Simulation summary

When BaAl2TiO6 in P21/m is calculated with DFT-PBEsol, the lattice parameter a is 5.269 Å, the lattice parameter b is 9.661 Å, the c-axis lattice parameter is 5.271 Å, the density ρ is 4.150 g/cc, the average nearest-neighbor distance is 1.858 Å and the β (conventional cell) is 91.64 degrees.
We ran DFT-PBEsol on alpha-diniobium carbide in Pnma (+1.5% isotropic strain within the (001) plane) and found that its lattice parameter a is 11.02 Å, its lattice parameter b is 3.114 Å, its c-axis lattice parameter is 4.891 Å, its density ρ is 7.831 g/cc, its average nearest-neighbor distance is 2.176 Å and its minimum first-shell coordination distance d_min of C is 2.176 Å. As measured, unstrained Nb2C (phase not stated) has a density of 7.83 g/cm³.
We ran DFT-PBEsol on ScGaN2 in Fd-3m and found that its lattice parameter a is 8.707 Å, its density ρ is 5.744 g/cc and its average nearest-neighbor distance is 2.162 Å.
When WP in P-6m2 (+1% uniaxial strain along [11-20]) is calculated with DFT-PBE, the lattice parameter a is 3.249 Å, the c-axis lattice parameter is 3.205 Å, the density ρ is 12.10 g/cc, the average nearest-neighbor distance is 2.468 Å, the minimum first-shell coordination distance d_min of W is 2.468 Å and the largest W–ligand distance in the first coordination shell is 2.473 Å. Measurements on unstrained WP (MnP-type, Pnma) find a density of 12.3 g/cm³.
We ran DFT-PBE on ordered Sc0.8In0.2N in R-3m (+0.8% isotropic strain within the (0001) plane) and found that its lattice parameter a is 3.257 Å, its c-axis lattice parameter is 39.13 Å, its density ρ is 5.054 g/cc, its average nearest-neighbor distance is 2.277 Å, its minimum first-shell coordination distance d_min of In is 2.337 Å and its largest In–ligand distance in the first coordination shell is 2.337 Å.
We ran DFT-r2SCAN on Ge3Si3N8 in Imm2 (+1.5% biaxial strain in the (100) plane) and found that its lattice parameter a is 5.602 Å, its lattice parameter b is 5.739 Å, its c-axis lattice parameter is 8.100 Å, its density ρ is 5.282 g/cc, its average nearest-neighbor distance is 1.869 Å and its minimum first-shell coordination distance d_min of Si is 1.795 Å.
We ran DFT-r2SCAN on GdFeO3-type barium zirconium sulfide and found that its lattice parameter a is 8.798 Å, its lattice parameter b is 3.900 Å, its c-axis lattice parameter is 14.44 Å, its density ρ is 4.352 g/cc, its average nearest-neighbor distance is 2.658 Å and its minimum first-shell coordination distance d_min of Ba is 3.191 Å. Measurements on it find a = 7.06, b = 9.981, c = 7.025 Å (on the paper's own axes).
We ran DFT-PBE on Fe3Mn2CrGe2 in R3m and found that its lattice parameter a is 4.055 Å and its c-axis lattice parameter is 39.79 Å.
We ran DFT-PBEsol on a 2D sheet of titanium tribromide (uniaxial ε = +1.5% along the shortest lattice translation) and found that its lattice parameter a is 6.315 Å, its lattice parameter b is 10.90 Å, its average nearest-neighbor distance is 2.529 Å, its thickness between the outermost atoms is 3.062 Å, its minimum first-shell coordination distance d_min of Br is 2.511 Å and its largest Br–ligand distance in the first coordination shell is 2.581 Å.
When VNaO2 in C2/m is calculated with DFT-PBEsol, the lattice parameter a is 5.074 Å, the lattice parameter b is 2.906 Å, the c-axis lattice parameter is 5.700 Å, the density ρ is 4.393 g/cc, the average nearest-neighbor distance is 2.087 Å and the β (conventional cell) is 107.7 degrees. Experiment gives VNaO2 (C2/m) a = 5.176, b = 3.008, c = 5.634 Å (powder, 91.5 K, diffraction, on the paper's own axes).
We ran DFT-r2SCAN on TiHfY2O7 in Cm (P = 10 GPa) and found that its lattice parameter a is 25.00 Å, its lattice parameter b is 3.683 Å, its c-axis lattice parameter is 5.639 Å, its density ρ is 6.606 g/cc, its average nearest-neighbor distance is 1.966 Å and its minimum first-shell coordination distance d_min of Y is 2.187 Å.
When PdSbI in Pca2_1 (-3% isotropic strain within the (001) plane) is calculated with PBE+D3(BJ), the lattice parameter a is 6.440 Å, the lattice parameter b is 6.631 Å, the c-axis lattice parameter is 6.904 Å, the density ρ is 8.000 g/cc, the average nearest-neighbor distance is 2.688 Å and the minimum first-shell coordination distance d_min of I is 2.774 Å.